First-principles data

r²SCAN gives K3 S3 Ti1 (C2/m, No. 12) a formation energy of -1.52 eV per atom. r²SCAN+rVV10 gives Ir1 Nb9 Se20 (P-1, No. 2) a formation energy of -0.90 eV per atom. r²SCAN+rVV10 predicts that Zn2GeSiN4 (P21) has a formation energy of -0.70 eV per atom. r²SCAN+rVV10 gives MoGa31Sb24As8 (Cm) a formation energy of -0.21 eV per atom. r²SCAN+rVV10 gives Hg8 S1 Te7 (F-43m, No. 216) a formation energy of -0.15 eV per atom. When Li2CO3 (C2/c) is measured, the formation enthalpy is -1200 kJ/mol (thermochemical compilation). r²SCAN gives zabuyelite (Li₂CO₃) a formation energy of -2.02 eV per atom. r²SCAN gives Ga1 Mg7 Pr24 (P4/mmm, No. 123) (spin-paired calculation) a formation energy of -0.05 eV per atom. r²SCAN predicts that N6 Ti5 Zr1 (C2/m, No. 12) has a formation energy of -1.91 eV per atom.